Cu4CdHgSn2Te8 in #38, at 8 GPa by r2SCAN → V/N 26.8 Å^3/atom
Au2Cu in #69, I4/mmm order by PBEsol → V/N 15.1 Å^3/atom
Au7AgCuSn3 in Imm2 by r2SCAN → V/N 18.5 Å^3/atom
ZnTe in #181, at 4 GPa by r2SCAN → V/N 24.3 Å^3/atom; vs lab value: ZnTe (F-43m) at ambient pressure: volume 28.22 Å³/atom (diffraction)
NiPtAgCuGa4 in #25 by r2SCAN → V/N 14.7 Å^3/atom
KH2PO4 in Fdd2 by PBEsol → V/N 12.0 Å^3/atom; vs lab value: volume 11.85 Å³/atom (diffraction)
K2AgAuSe2 in #187 by MACE-MPA-0 (machine-learned potential) → V/N 28.8 Å^3/atom
In8As7Sb in #115, +1.2% biaxial strain in the (001) plane by PBEsol → V/N 29.2 Å^3/atom
InSiS3 in P-31m, +3% uniaxial strain along [1-100] by HSE06+D3 → V/N 22.6 Å^3/atom
EuZnSbF in #129 by PBEsol → V/N 20.3 Å^3/atom
Ga3NBi2 in P4/mmm by PBEsol → V/N 20.1 Å^3/atom
Ti2WAl2 in #12 by HSE06 → V/N 15.9 Å^3/atom
C6H6N2OS2 in #4, at 2 GPa by vdW-DF2 → V/N 10.7 Å^3/atom; vs lab value: C6H6N2OS2 (P21) at ambient pressure: volume 11.79 Å³/atom (203 K, diffraction)
face-centered cubic Ni by MACE-MPA-0 (machine-learned potential) → V/N 10.9 Å^3/atom; vs lab value: volume 10.94 Å³/atom (diffraction)
C7H3ClN2O2 in #2, at 3 GPa by HSE06+D3(BJ) → V/N 10.6 Å^3/atom; vs lab value: C7H3ClN2O2 (P-1) at ambient pressure: volume 12.91 Å³/atom (294 K, diffraction)
OsHBr2Cl4 in C2/m, -3% biaxial strain in the (100) plane by CHGNet 0.3.0+D3(BJ) (machine-learned potential) → V/N 23.4 Å^3/atom